Calculated properties

- ordered MgS0.5Se0.5 in #156: PBEsol (remark: without LO-TO splitting) highest zone-center phonon 330 cm⁻¹
- Be3HgS4 in #156: SevenNet-0 (machine-learned potential) (remark: without LO-TO splitting) highest zone-center phonon 636 cm⁻¹
- ordered In1.5Al0.5O3 in #8: MACE-MPA-0 (machine-learned potential) (remark: without LO-TO splitting) highest zone-center phonon 671 cm⁻¹
- ordered In0.5Sc0.5N in #12: PET-OMat-S (machine-learned potential) (remark: without LO-TO splitting) highest zone-center phonon 565 cm⁻¹
- NbWO4 in #65, +3% biaxial strain parallel to (001): PBEsol (remark: without LO-TO splitting) highest zone-center phonon 615 cm⁻¹
- cubic BAs in F-43m, -2.4% biaxial strain in the (001) plane: PBEsol (remark: without LO-TO splitting) highest zone-center phonon 720 cm⁻¹; vs experiment: unstrained BAs (zinc blende, F-43m): highest zone-centre phonon 698 cm⁻¹ (single crystal, 294 K, Raman spectroscopy)
- InGaSe2, sheet: PBE (remark: without LO-TO splitting) highest zone-center phonon 261 cm⁻¹
- TiYAl2O6 in P4/mmm: MACE-MPA-0 (machine-learned potential) (remark: without LO-TO splitting) highest zone-center phonon 854 cm⁻¹
- B1 YSe: PBEsol (remark: without LO-TO splitting) highest zone-center phonon 213 cm⁻¹
- ordered Ga0.125Al0.875P in #6, +1% uniaxial deformation along [010]: r2SCAN (remark: without LO-TO splitting) highest zone-center phonon 436 cm⁻¹
- w-BN in #186, -3% biaxial strain parallel to (10-10): non-SCC DFTB (tight binding) (remark: without LO-TO splitting) highest zone-center phonon 1042 cm⁻¹; vs experiment: unstrained BN (hexagonal, AA' stacking, P63/mmc): highest zone-centre phonon 1366 cm⁻¹ (Raman spectroscopy)
- SnMgTe2 in #123: MACE-MPA-0 (machine-learned potential) (remark: without LO-TO splitting) highest zone-center phonon 94 cm⁻¹
- fluorite-type BaF2, -3% biaxial strain parallel to (110): PW91 (remark: without LO-TO splitting) highest zone-center phonon 261 cm⁻¹; vs experiment: unstrained BaF2 (fluorite, Fm-3m): highest zone-centre phonon 240.9 cm⁻¹ (single crystal, 300 K, Raman spectroscopy)
- H2HfTeO6 in #148: r2SCAN (remark: without LO-TO splitting) highest zone-center phonon 1353 cm⁻¹
- D019 AlTi3: PET-MAD-S 1.6 (machine-learned potential) (remark: without LO-TO splitting) highest zone-center phonon 305 cm⁻¹
- ordered In0.25Ga0.5Al0.25As in #115, -2.4% uniaxial deformation along [100]: GFN1-xTB (tight binding) (remark: without LO-TO splitting) highest zone-center phonon 338 cm⁻¹
- WC-type MoN, -2% uniaxial deformation along [1-100]: PET-MAD-S 1.6 (machine-learned potential) (remark: without LO-TO splitting) highest zone-center phonon 410 cm⁻¹
- YNbSi2 in Pmc21: PET-OMAD-S (machine-learned potential) (remark: without LO-TO splitting) highest zone-center phonon 397 cm⁻¹
- InSc2YN4 in #119, -1% biaxial strain parallel to (001): PBE (remark: without LO-TO splitting) highest zone-center phonon 493 cm⁻¹
- Li8Se3O in #221: PBE (remark: without LO-TO splitting) highest zone-center phonon 531 cm⁻¹
- AuSbTe2 in #156: SevenNet-0 (machine-learned potential) (remark: without LO-TO splitting) highest zone-center phonon 124 cm⁻¹
- TiSnSe4 in #82: MACE-MPA-0 (machine-learned potential) (remark: without LO-TO splitting) highest zone-center phonon 258 cm⁻¹
- InSn in P63/mmc, +1% biaxial strain in the (11-20) plane: PBEsol (remark: without LO-TO splitting) highest zone-center phonon 126 cm⁻¹
- Zn2SSe in P-4m2, +2% biaxial strain in the (001) plane: PBE (remark: without LO-TO splitting) highest zone-center phonon 261 cm⁻¹
- PdFe in #166: PET-OMat-S (machine-learned potential) (remark: without LO-TO splitting) highest zone-center phonon 237 cm⁻¹
- AgMo3 in #223: PET-OMat-S (machine-learned potential) (remark: without LO-TO splitting) highest zone-center phonon 226 cm⁻¹
- PdFeMn in #156: SevenNet-0 (machine-learned potential) (remark: without LO-TO splitting) highest zone-center phonon 309 cm⁻¹
- Ni5Fe2Mn3 in #123: PET-OMat-S (machine-learned potential) (remark: without LO-TO splitting) highest zone-center phonon 257 cm⁻¹
- ThCN in #12, +2% (100) biaxial strain, out-of-plane dimension fixed: PBEsol (remark: without LO-TO splitting) highest zone-center phonon 1827 cm⁻¹
- Ta3Hf2N5 in Amm2: MACE-MPA-0 (machine-learned potential) (remark: without LO-TO splitting) highest zone-center phonon 482 cm⁻¹
- WMoS2Se2 in P3m1, -1.2% biaxial strain in the (0001) plane: PBE+D3(BJ) (remark: without LO-TO splitting) highest zone-center phonon 443 cm⁻¹
- K3P in #194: CHGNet 0.3.0+D3(BJ) (machine-learned potential) (remark: without LO-TO splitting) highest zone-center phonon 156 cm⁻¹